First-principles data

WC gives KLaHf2O6 in P4/mmm a calculated minimum direct band gap of 3.565 eV. PBE gives tantalum oxide (Ta2O5) in Pmmn (uniaxial strain ∥ [010]: -0.75%) an orientationally averaged effective hole mass (harmonic average) of 2.304 m0, a strain energy of 0.628 meV per atom and an applied uniaxial stress (σ > 0 for tension) of -1.759 GPa. PBE gives Ag3AsSe3 in R3c a ΔE_f of -0.09 eV/atom. Measurements on it find a formation enthalpy of -102 kJ/mol (at 298 K, by electromotive force measurements). r2SCAN gives GeSi7 in P-43m (remark: without LO-TO splitting) a maximum zone-center phonon frequency (no LO-TO splitting) of 507 cm^-1. SCAN predicts that the Y-Co compound YCo5 in P6/mmm has a calculated bandgap of 0.00 eV. rev-vdW-DF2 predicts that TaSnPtS6 in P3m1 (-3% uniaxial strain along [1-100], other dimensions held) has a DOS within ~0.2 eV of E_F of 0.216 states/eV per atom, a strain energy of 9.471 meV per atom and an applied uniaxial stress (σ > 0 for tension) of -4.952 GPa. PBEsol predicts that potassium lithium niobium oxide (KLiNb2O6) in R32 (under 4 GPa) has a calculated minimum direct band gap of 2.036 eV. PBE gives In2GaAlSb4 in P-42m a cell volume per atom of 33.2 Å^3/atom. PBE+D3(BJ) predicts that ordered Sn0.75Si0.25O2 in Cmmm (+3% (100) biaxial strain) (remark: doubtful: the gap is so narrow that the bands may be inverted) has an orientationally averaged effective hole mass (harmonic average) of 1.864 m0. PBE0@PBE gives SnSi2O6 in C2 a calculated bandgap of 6.12 eV. PBEsol gives Li2SrSnS4 in I-42m a cell volume per atom of 21.6 Å^3/atom. In experiments on Li2SrSnS4 (I-42m), the volume is 21.94 Å³/atom (296 K, diffraction). PBEsol predicts that Sr2HfTiO6 in Amm2 (started as Amm2) has a CBM effective mass of 2.92 m0. mBJ gives Hg3S2Se in P3m1 (remark: doubtful: the gap is so narrow that the bands may be inverted) an orientationally averaged effective hole mass (harmonic average) of 0.121 m0. r2SCAN predicts that BiSbO4 in Cmmm has a cell volume per atom of 14.3 Å^3/atom. Experimentally, BiSbO4 (C2/c) has a volume of 12.86 Å³/atom (293 K, diffraction). PBEsol gives tin hafnium titanium oxide (Sn2HfTiO6) in Amm2 (remark: without LO-TO splitting) a maximum zone-center phonon frequency (no LO-TO splitting) of 730 cm^-1. PBE predicts that Ti2WC2Si in P63mc has a ΔE_f of -0.64 eV/atom.